Calculated properties

Nb2MoO6 in Pbcn
functional: r2SCAN
cell volume per atom: 11.4 Å³/atom

CuInGe2P4 in Pmn21
functional: r²SCAN+rVV10
cell volume per atom: 20.4 Å³/atom

Sc₂Ti₃Sb₂S₁₂ in C2/m
functional: HSE06+D3
cell volume per atom: 21.5 Å³/atom

TcAg₂Zn in P-31m
functional: r2SCAN
cell volume per atom: 15.6 Å³/atom

TiSi₃ in Cmcm
functional: r2SCAN
cell volume per atom: 15.4 Å³/atom

AlCO₄ in P-3
functional: r²SCAN+rVV10
cell volume per atom: 14.8 Å³/atom

CoIr₂S₅ in P2₁/m
functional: r²SCAN+rVV10
cell volume per atom: 16.3 Å³/atom

Ni3TiO5 in R-3m
functional: r²SCAN+U
cell volume per atom: 10.1 Å³/atom

CrTiF₈ in C2/c
functional: r²SCAN+U+rVV10
cell volume per atom: 12.2 Å³/atom

Bi in P63mc
functional: r²SCAN+rVV10
cell volume per atom: 37.1 Å³/atom
measured: Bi (R-3m): volume 35.38 Å³/atom (diffraction)

ScAlTiO₅ in Pnma
functional: r2SCAN
cell volume per atom: 11.4 Å³/atom

In₃O₅ in P2₁/c
functional: r2SCAN
cell volume per atom: 13.8 Å³/atom

CoNiGaAs in Pmn2₁
functional: r2SCAN
cell volume per atom: 13.2 Å³/atom

Co₃Mn₄SiO₁₃(OH)₃ in P1
functional: r²SCAN+rVV10
cell volume per atom: 7.9 Å³/atom

LiBeSb in F-43m
functional: r2SCAN
cell volume per atom: 18.3 Å³/atom
measured: LiBeSb (P63mc): volume 16.78 Å³/atom (diffraction)

alpha-Na₂Ti₃Cl₈
functional: r²SCANh
cell volume per atom: 24.0 Å³/atom
measured: volume 24.20 Å³/atom (diffraction)

Sc₂ZrTe₅ in P1, non-spin-polarized
functional: r²SCAN+rVV10
cell volume per atom: 30.7 Å³/atom

platinum sesquioxide (Pt₂O₃) in Cmmm
functional: r2SCAN
cell volume per atom: 11.8 Å³/atom

WMn₃ in Cmcm
functional: r2SCAN
cell volume per atom: 14.1 Å³/atom

WP₂Se₇ in R-3m
functional: r²SCAN+rVV10
cell volume per atom: 22.4 Å³/atom

La₇B in C2/m
functional: r2SCAN
cell volume per atom: 34.2 Å³/atom

KZn₂Po₂ in C2/m
functional: r2SCAN
cell volume per atom: 36.5 Å³/atom

Fe5O8 in Pmna
functional: r²SCAN+U
cell volume per atom: 11.1 Å³/atom

Ca5CAs2 in P21/c
functional: r²SCAN+rVV10
cell volume per atom: 25.2 Å³/atom

Mo2O2BrCl5 in P21
functional: r²SCAN+U+rVV10
cell volume per atom: 23.6 Å³/atom

HgTeS₃ in P-1
functional: r2SCAN
cell volume per atom: 26.3 Å³/atom

Ni₃Pa₂O₈ in C2/m
functional: r²SCAN+U
cell volume per atom: 12.2 Å³/atom

Sr₃NiO₄ in Pmmm
functional: r²SCAN+U
cell volume per atom: 14.9 Å³/atom

W₂CoB₂ in P4/mbm
functional: r2SCAN
cell volume per atom: 10.2 Å³/atom
measured: W2CoB2 (Immm): volume 10.26 Å³/atom (diffraction)

Sr₃AlWN₅ in P2₁/c
functional: r2SCAN
cell volume per atom: 17.7 Å³/atom

Mg₅Se₃ in R-3m
functional: r²SCAN+rVV10
cell volume per atom: 22.4 Å³/atom

KNa₂NiO₂ in I4/mmm
functional: r2SCAN
cell volume per atom: 16.2 Å³/atom